First-principles data

Within r2SCAN+rVV10, Mn₂ZnAs₂ in P4̄m2 is found to have a formation enthalpy of -0.32 eV/atom. Within DFT (r2SCAN), NiPCl₇ in P6₃ is found to have a formation enthalpy of -0.84 eV/atom. GdTi₂B₆ in P6/mmm was studied in DFT (r2SCAN), where its formation enthalpy equals -0.90 eV/atom. MnPa2O6 in C2/c was studied in PBE+U, where its volume equals 12.8 Å³ per atom. Within DFT (r2SCAN), Li₂O₂·2H₂O in Immm is found to have a volume of 10.1 Å³ per atom. Bi₂SiO₅ in C2/m was studied in DFT (r2SCAN), where its calculated direct gap Eg^dir equals 3.25 eV. Rb₂CrVF₆ in P4/mmm was studied in r2SCAN+U, where its D_calc equals 4.34 g/cc and its formation energy ΔEcp relative to the most competing phases equals 32 meV per atom. Within DFT (r2SCAN), Hf₂IrGe in Cm is found to have a volume of 18.4 Å³ per atom. Li₂MgMnF₆ in R3 was studied in DFT (PBE), where its volume equals 11.0 Å³ per atom. Experimentally, CaSi2 (R-3m) has a formation enthalpy of -113.4 kJ/mol (6-layer polytype, powder, 298 K, Knudsen effusion mass spectrometry and microbalance). Within r2SCAN+rVV10, 6R-CaSi₂ in R3̄m is found to have a formation enthalpy of -0.44 eV/atom. Sr2CuCrO3S in P4/nmm was studied in DFT (r2SCAN), where its volume equals 14.6 Å³ per atom. Within DFT (PBE), NbPS in Immm is found to have an incompressibility of 139 GPa. antifluorite Be₂C was studied in DFT (PBE), where its net magnetization equals 0.00 μB/atom. NbSCl in R3m (gap: HSE06, wavelength: 589, thickness: 500) was studied in r2SCAN with independent particles and HSE06's gap, where absorption reaches 1 per μm (remark: by direct transitions alone, 0.02 eV above the indirect gap), where its optical absorption edge taken at α = 1 μm⁻¹ equals 1.17 eV. Bi₂Si₂O₇ in C2 was studied in DFT (r2SCAN), where its volume equals 15.7 Å³ per atom. Measurements on Ag2TeS3 (Cc) find a volume of 22.90 Å³/atom (diffraction). Ag2TeS3 in Cc was studied in r2SCAN+rVV10, where its volume equals 22.6 Å³ per atom. Within DFT (r2SCAN), Re₄OsPd₃ in P6̄m2 is found to have a D_calc of 17.79 g/cc, a crystal binding energy relative to isolated atoms of 6.35 eV/atom and a DOS at EF of 1.12 per eV per atom. Gd₄Cu₂S₇ in C2/m was studied in DFT (PBE), where its D_calc equals 5.75 g/cc, its formation energy ΔEcp relative to the most competing phases equals 48 meV per atom and its crystal binding energy relative to isolated atoms equals 4.95 eV/atom. Within DFT (r2SCAN), CuAs₂O₆ in C2/m is found to have a maximum local moment m_max of 0.73 Bohr magnetons, a magnetisation μ0M of 0.00 T and a min(E_non-FM) − EFM of -12.3 meV per magnetic atom. SrOs₂Al₂B in P4/mmm was studied in DFT (r2SCAN), where its calculated E_gap equals 0.00 eV. MgNi₂GaH in P4/mmm was studied in DFT (r2SCAN), where its volume equals 10.7 Å³ per atom. Within r2SCAN+U, Li3Mn2In3O8 in C222 is found to have a calculated direct gap Eg^dir of 1.19 eV. CsAgO2 in Cmcm was studied in r2SCAN+rVV10, where its incompressibility equals 31 GPa. Within r2SCAN+rVV10, KMn4AsSe3 in Cmcm is found to have a D_calc of 4.48 g/cc, a formation energy ΔEcp relative to the most competing phases of 31 meV per atom and a crystal binding energy relative to isolated atoms of 3.76 eV/atom.